- hexagonal InSb (indium antimonide) [P-6m2, hexagonal]: HSE06 theoretical band gap 0.0 eV [observed: InSb (zincblende, F-43m): band gap 0.18 eV (298 K)]
- tetragonal Ta4Cu [I4/m, tetragonal]: r2SCAN elastic modulus C33 240.3 GPa, elastic modulus C44 61.64 GPa, ν_VRH 0.425, isotropic aggregate VP 3.899 km/s, polycrystalline transverse sound velocity 1.405 km/s, Debye temperature ΘD from the average sound velocity 184.8 K
- rhombohedral LiTiPb2O6 [R3, rhombohedral]: SevenNet-0 (machine-learned potential) cell volume per atom 13 Å^3/atom
- rhombohedral SnPbSi4CGe5 [R3, rhombohedral]: PET-MAD-S 1.6 (machine-learned potential) cell volume per atom 21 Å^3/atom
- rhombohedral YPd4Cu2Ga [R-3m, rhombohedral]: HSE06 mean density of states in a window of roughly ±0.2 eV centred on EF 0.366 states/eV per atom
- V4Co5Sb5 [I-4], +1% biaxial strain in the (100) plane: r2SCAN theoretical band gap 0.9 eV
- trigonal Sn2S3Se [P3m1, trigonal]: r²SCAN+D3(BJ) electron effective mass 0.37 m_0
- tetragonal LaNbVSi2C [P4/mmm, tetragonal], 15 GPa: TASK mean density of states in a window of roughly ±0.4 eV centred on EF 0.459 states/eV per atom
- Ti2RuCoSb2 [R3m]: LDA (remark: doubtful: it includes the strain energy of another functional's geometry) enthalpy of formation -0.6 eV atom⁻¹
- trigonal RuCo2NiGe2 [P3m1, trigonal]: PBEsol (remark: without LO-TO splitting) highest-frequency Γ mode without LO–TO splitting 280 1/cm
- monoclinic Ga2Si2O7 [C2/m, monoclinic]: rMGGAC theoretical minimum direct band gap 4.971 eV
- Re2MoSe4Te2 [P3m1]: HSE06 mean density of states in a window of roughly ±0.2 eV centred on EF 0.364 states/eV per atom
- triclinic C26H8Br2F14N2O4 [P-1, triclinic], 2 GPa: r²SCAN+rVV10 cell volume per atom 10 Å^3/atom [observed: C26H8Br2F14N2O4 (P-1) at ambient pressure: volume 11.57 Å³/atom (100 K, diffraction)]
- rhombohedral La2GeBr2 [R-3m, rhombohedral]: HSE06+D3 electron effective mass 0.39 m_0
- tetragonal Ru8Cu [I4/mmm, tetragonal]: PET-OMat-S (machine-learned potential) bulk modulus 264 GPa
- AgCO3 [R-3c]: HSE06 theoretical band gap 0.0 eV
- InCuS [R-3m]: PET-OMat-S (machine-learned potential) cell volume per atom 24 Å^3/atom
- tetragonal Ru4Rh3 [I4/mmm, tetragonal]: PET-OMat-S (machine-learned potential) elastic modulus C44 210.5 GPa, ν_VRH 0.246, isotropic aggregate VP 6.377 km/s, polycrystalline transverse sound velocity 3.703 km/s, Debye temperature ΘD from the average sound velocity 508.8 K
- trigonal RaMgBiH [P3m1, trigonal]: r²SCAN+SOC theoretical band gap 1.3 eV
- tetragonal Ag3In [I4/mmm, tetragonal]: BLYP mean density of states in a window of roughly ±0.2 eV centred on EF 0.314 states/eV per atom, avg. Fermi velocity vF 11.88 10⁵ m/s
- rhombohedral HgP2 [R3m, rhombohedral]: r²SCAN+rVV10 cell volume per atom 23 Å^3/atom
- orthorhombic CaZrO3 [Pnma], at 12 GPa: HSE06 distance from oxygen to the furthest atom in its first coordination sphere 2.377 Å, volumetric strain -6.224 %
- FePtNi4 [C2/m]: r2SCAN mean density of states in a window of roughly ±0.2 eV centred on EF 0.638 states/eV per atom, spin polarization near the Fermi level -55.64 %, maximum atom-resolved spin moment 3.148 μ_B
- hexagonal TaV2C2 [P6_3/mmc, hexagonal]: PET-OMat-S (machine-learned potential) enthalpy of formation -0.4 eV atom⁻¹
- C30H32N2O2 [P-1], at 4 GPa: r²SCAN+D3(BJ) (remark: doubtful: two programs disagree under rVV10) lattice parameter b 7.843 Å, lattice parameter c 9.379 Å
- hexagonal K2Au [P6/mmm, hexagonal]: PET-OMAD-S (machine-learned potential) (remark: without LO-TO splitting) highest-frequency Γ mode without LO–TO splitting 154 1/cm
- orthorhombic Ca2TiSe4 [Cmmm, orthorhombic]: GW (G0W0 from r²SCAN) strong-absorption onset (α = 10 μm⁻¹) 2.153 eV, reflectance at 589 nm 26.61 %, n(589 nm) 3.066, imaginary part of the refractive index at 589 nm 0.423, n(193 nm) 2.238, imaginary part of the refractive index at 193 nm 1.223
- trigonal Ga4Al4TeSe7 [P3m1, trigonal]: r²SCAN+D3(BJ) enthalpy of formation -0.7 eV atom⁻¹
- MnRuNi2Al4 [P4/mmm]: PBEsol minimum optical phonon frequency ω_min at the Γ point (imaginary modes negative) 109.2 1/cm
- monoclinic AgPtCu2 [P2/c, monoclinic]: r2SCAN theoretical band gap 0.0 eV
- orthorhombic Pb2Hg3SeTe4 [Immm, orthorhombic]: vdW-DF2 (remark: doubtful: it includes the strain energy of another functional's geometry) enthalpy of formation 0.0 eV atom⁻¹
- monoclinic Co2Pd3Ni [C2/m, monoclinic]: r²SCAN-L net spin moment 0.9 μ_B/atom